Computed values

When Ga$_{4}$AlP$_{2}$As$_{3}$ (100) (I$\bar{4}$m2, #119) (slab thickness = 7.9 Å) is calculated with DFT-HSE06, the computed min. direct gap is 2.235 eV.
We ran HSE06@PBE on KF (Fm$\bar{3}$m, #225) and found that its computed min. direct gap is 8.443 eV. Experiment gives it a band gap of 10.7 eV (rocksalt).
When the (11-20) surface of ScInN2 (R-3m) (8.2 Å film) is calculated with DFT-HSE06, the computed min. direct gap is 0.914 eV.
We ran HSE06@PBE on InGa$_{2}$N$_{3}$ (010) (Cm, #8) (slab thickness = 5.0 Å) and found that its computed min. direct gap is 1.616 eV.
We ran PBE+D3(BJ) on a two-dimensional (2D) nanosheet of SnSSe (Cm, #8) (2-layer-thick film) and found that its computed min. direct gap is 0.746 eV.
When 4H-SnS2 (P63mc) is calculated with HSE06@PBE, the computed min. direct gap is 2.208 eV. Experiment gives SnS2 (CdI2 type, P-3m1) a smallest direct gap of 2.88 eV (single crystal, forbidden direct transitions, optical absorption).
When the (11-20) surface of YScInN3 (P3m1) (5.0 Å film) is calculated with DFT-HSE06, the computed min. direct gap is 1.145 eV.
We ran DFT-HSE06 on ε-FeSi (001) (P2$_{1}$3, #198) (slab thickness = 4.4 Å) (remark: doubtful) and found that its computed min. direct gap is 0.839 eV. Measurements on bulk FeSi (P213) find a smallest direct gap of 0.08 eV (single crystal, 4.2 K, infrared reflectivity and THz spectroscopy).